Calculated properties

Calculations on PbCuF4 (space group C2/m) with PBEsol yield a ΔEf of -1.9 eV/atom. Calculations on In3Ba2SrAsSb2 (space group Amm2) with SCAN yield a density of states within about 0.2 eV of the Fermi energy of 0.413 states/eV per atom. With r²SCAN+D3(BJ), we obtain for MgGeO3 (space group P21/m) (at 2 GPa) a calculated electronic band gap of 3.9 eV. Measurements on MgGeO3 (Pbca) at ambient pressure find an optical gap of 5.68 eV (polycrystal, 295 K, diffuse reflectance). With PBEsol+DMFT, we obtain for Ti3MoSe6 (space group R-3) (at the lattice parameters of Zr3MoSe6) a calculated electronic band gap of 0.0 eV. With r²SCAN, we obtain for cubic antiperovskite Sr3SnO a cell parameter a of 5.153 Å, a ρ of 4.825 g/cm3, an average nearest-neighbour interatomic distance of 2.790 Å, a d_min(Sn–first shell) of 3.644 Å and a longest center-to-vertex distance in the Sn coordination polyhedron of 3.644 Å. Experimentally, it has a = 5.12 Å (perovskite type, X-ray diffraction) and a density of 4.78 g/cm³ (perovskite type). Calculations on Rh2ZnCoBi8 (space group I4/mmm) with HSE03 yield an average volume per atom of 25 Å^3/atom. Calculations on KBaAs (space group P-62m) (at the lattice parameters of KBaSb) with N12 (remark: doubtful: the gap is so narrow that the bands may be crossed or inverted) yield a calculated minimum direct band gap of 0.022 eV. With OFR2, we obtain for HfTa2VC3 (space group R3m) (remark: doubtful: it includes the strain energy of another functional's geometry) a ΔEf of -0.7 eV/atom. With mBJ, we obtain for CaAg2SnTe4 (space group I-42m) a hole effective mass (harmonic mean over directions) of 0.557 m₀. Calculations on Sc2S2Se (space group Immm) (shear strain of +4.5% between the [001] and [100] directions) with PBEsol yield a hole effective mass (harmonic mean over directions) of 0.319 m₀, an E_strain of 6.398 meV atom⁻¹ and a shear stress of 2.068 GPa. With HSE06+D3, we obtain for AlIn2Se3 (space group P1) a calculated electronic band gap of 1.8 eV. With RS-DDH, we obtain for Ag2VPO6 (space group C2/m) (+2% biaxial strain in the (100) plane, other dimensions held) a calculated electronic band gap of 3.8 eV. Calculations on TaMoCN (space group P3m1) (+0.5% biaxial strain in the (0001) plane) with r²SCAN yield a cell parameter a of 2.950 Å, a c lattice constant of 22.94 Å, a ρ of 11.64 g/cm3, an average nearest-neighbour interatomic distance of 2.204 Å, a d_min(N–first shell) of 2.177 Å and a longest center-to-vertex distance in the N coordination polyhedron of 2.261 Å. With HSE06+D3, we obtain for C8H26Al2N4 (space group P-1) (under an applied pressure of 4.5 GPa) a calculated minimum direct band gap of 5.322 eV. With AM05, we obtain for Ba2SnTe3 (space group C2/c) (+1.5% isotropic strain within the (001) plane) an average electron effective mass of 0.33 m₀. With HSE06, we obtain for Sc3Hf2TaCo6 (space group Cmmm) a density of states within about 0.4 eV of the Fermi energy of 0.334 states/eV per atom, a spin polarization near EF of 53.64 % and a maximum atom-resolved spin moment of 1.600 μ_B.